Simulation summary

GeSb<sub>2</sub>Se<sub>2</sub>Te<sub>2</sub> (No. 166) (-2% biaxial strain parallel to (10-10)) was studied in GGA-PBEsol (remark: without LO-TO splitting), where its maximum zone-center phonon frequency (no LO-TO splitting) equals 175 cm^-1.
As measured, unstrained SiS2 (bulk chain structure of edge-sharing tetrahedra, Ibam) has a highest zone-centre phonon of 630 cm⁻¹ (Raman). Within LDA, CdI2-type silicon disulfide (No. 164) (-1.5% biaxial strain parallel to (0001)) (remark: without LO-TO splitting) is found to have a maximum zone-center phonon frequency (no LO-TO splitting) of 592 cm^-1.
gallium niobate (No. 109) was studied in PET-MAD-S 1.6 (machine-learned potential) (remark: without LO-TO splitting), where its maximum zone-center phonon frequency (no LO-TO splitting) equals 835 cm^-1.
Within GGA-PBEsol, Zr<sub>2</sub>AgAs<sub>4</sub> (No. 115) (remark: without LO-TO splitting) is found to have a maximum zone-center phonon frequency (no LO-TO splitting) of 234 cm^-1.
Within r²SCAN, KAgTiF<sub>6</sub> (No. 149) (fixed KAgZrF<sub>6</sub> cell) (remark: without LO-TO splitting) is found to have a maximum zone-center phonon frequency (no LO-TO splitting) of 579 cm^-1.
Within HSE, Mg3SnSe4 (P4/mmm) (remark: without LO-TO splitting) is found to have a maximum zone-center phonon frequency (no LO-TO splitting) of 260 cm^-1.
Within r²SCAN, Ba<sub>2</sub>CuO<sub>2</sub>F (No. 166) (+2% biaxial strain parallel to (0001)) (remark: without LO-TO splitting) is found to have a maximum zone-center phonon frequency (no LO-TO splitting) of 636 cm^-1.
Ta<sub>2</sub>W<sub>7</sub> (No. 164) was studied in GGA-PBEsol (remark: without LO-TO splitting), where its maximum zone-center phonon frequency (no LO-TO splitting) equals 203 cm^-1.
LiZn<sub>2</sub>ScSe<sub>4</sub> (No. 121) (pressurized to 0.5 GPa) was studied in GGA-PBEsol (remark: without LO-TO splitting), where its maximum zone-center phonon frequency (no LO-TO splitting) equals 364 cm^-1.
Li<sub>2</sub>TlI<sub>3</sub> (No. 115) (pressurized to 4 GPa) was studied in GGA-PBEsol (remark: without LO-TO splitting), where its maximum zone-center phonon frequency (no LO-TO splitting) equals 434 cm^-1.
WGaAl<sub>2</sub> (No. 139) was studied in HSE (remark: without LO-TO splitting), where its maximum zone-center phonon frequency (no LO-TO splitting) equals 380 cm^-1.
In experiments on NiSi (Pnma), the highest zone-centre phonon is 398 cm⁻¹ (film, Raman scattering at room temperature). Within GGA-PBEsol, nickel monosilicide (No. 59) (remark: without LO-TO splitting) is found to have a maximum zone-center phonon frequency (no LO-TO splitting) of 416 cm^-1.
Within r²SCAN, SnGe (Pmna) (+2% uniaxial strain along [010], other dimensions held) (remark: without LO-TO splitting) is found to have a maximum zone-center phonon frequency (no LO-TO splitting) of 258 cm^-1.
Within r²SCAN, Nb<sub>4</sub>B<sub>2</sub>SnSe (No. 187) (fixed Nb<sub>4</sub>B<sub>2</sub>SnS cell) (remark: without LO-TO splitting) is found to have a maximum zone-center phonon frequency (no LO-TO splitting) of 660 cm^-1.
Zr<sub>5</sub>VC<sub>6</sub> (No. 164) was studied in GGA-PBEsol (remark: without LO-TO splitting), where its maximum zone-center phonon frequency (no LO-TO splitting) equals 678 cm^-1.
Within PET-OMat-S (machine-learned potential), Sn<sub>2</sub>Cd<sub>3</sub>SSe<sub>4</sub> (No. 44) (fixed Zn<sub>2</sub>Cd<sub>3</sub>SSe<sub>4</sub> cell) (remark: without LO-TO splitting) is found to have a maximum zone-center phonon frequency (no LO-TO splitting) of 282 cm^-1.
Within GGA-PBEsol, BeLi<sub>2</sub>SnS<sub>4</sub> (No. 82) (remark: without LO-TO splitting) is found to have a maximum zone-center phonon frequency (no LO-TO splitting) of 530 cm^-1.
TaPt<sub>2</sub> (No. 139) was studied in rev-vdW-DF2 (remark: without LO-TO splitting), where its maximum zone-center phonon frequency (no LO-TO splitting) equals 181 cm^-1.
Experimentally, BeO (bromellite, P63mc) has a highest zone-centre phonon of 1097 cm⁻¹ (Raman). β-beryllium oxide was studied in r²SCAN (remark: without LO-TO splitting), where its maximum zone-center phonon frequency (no LO-TO splitting) equals 996 cm^-1.
Within LDA, BSi<sub>2</sub>As (No. 122) ((100)-plane biaxial strain: +1%, cell clamped out of plane) (remark: without LO-TO splitting) is found to have a maximum zone-center phonon frequency (no LO-TO splitting) of 735 cm^-1.
Mg<sub>2</sub>SeTe (No. 156) was studied in GGA-PBEsol (remark: without LO-TO splitting), where its maximum zone-center phonon frequency (no LO-TO splitting) equals 292 cm^-1.
Within PET-OMAD-S+D3(BJ) (machine-learned potential), H<sub>3</sub>F<sub>2</sub> (No. 1) (pressurized to 4.5 GPa) (remark: without LO-TO splitting) is found to have a maximum zone-center phonon frequency (no LO-TO splitting) of 4175 cm^-1.
AgCoP (No. 216) was studied in HSE (remark: without LO-TO splitting), where its maximum zone-center phonon frequency (no LO-TO splitting) equals 237 cm^-1.
elpasolite-type Cs<sub>2</sub>NaAlF<sub>6</sub> ((001)-plane biaxial strain: +2%, cell clamped out of plane) was studied in r²SCAN (remark: without LO-TO splitting), where its maximum zone-center phonon frequency (no LO-TO splitting) equals 522 cm^-1.
Within GGA-PBEsol, InAl<sub>3</sub>AsSb<sub>3</sub> (No. 38) (remark: without LO-TO splitting) is found to have a maximum zone-center phonon frequency (no LO-TO splitting) of 337 cm^-1.
Ga<sub>5</sub>Al<sub>2</sub>As<sub>4</sub>Sb<sub>3</sub> (No. 160) ((10-10)-plane biaxial strain: -1.5%, cell clamped out of plane) was studied in r²SCAN (remark: without LO-TO splitting), where its maximum zone-center phonon frequency (no LO-TO splitting) equals 386 cm^-1.
CaMg<sub>5</sub>Se<sub>6</sub> (No. 12) (-0.5% biaxial strain parallel to (100)) was studied in GGA-PBEsol (remark: without LO-TO splitting), where its maximum zone-center phonon frequency (no LO-TO splitting) equals 316 cm^-1.
ThCr2Si2-type SrCo2Si2 (I4/mmm) (+1% biaxial strain in the (001) plane, other dimensions held) was studied in HSE (remark: without LO-TO splitting), where its maximum zone-center phonon frequency (no LO-TO splitting) equals 394 cm^-1.
Mg<sub>4</sub>YSc<sub>3</sub>Ir<sub>2</sub> (No. 38) ((010)-plane biaxial strain: -2.25%, cell clamped out of plane) was studied in r²SCAN (remark: without LO-TO splitting), where its maximum zone-center phonon frequency (no LO-TO splitting) equals 288 cm^-1.
Within r²SCAN, SrZnSi (No. 194) (remark: without LO-TO splitting) is found to have a maximum zone-center phonon frequency (no LO-TO splitting) of 293 cm^-1.
RbKZn<sub>2</sub>As<sub>2</sub> (No. 164) was studied in PET-OMat-S (machine-learned potential) (remark: without LO-TO splitting), where its maximum zone-center phonon frequency (no LO-TO splitting) equals 223 cm^-1.
Mg<sub>3</sub>Hg<sub>2</sub>O<sub>5</sub> (No. 166) was studied in PET-OMat-S (machine-learned potential) (remark: without LO-TO splitting), where its maximum zone-center phonon frequency (no LO-TO splitting) equals 518 cm^-1.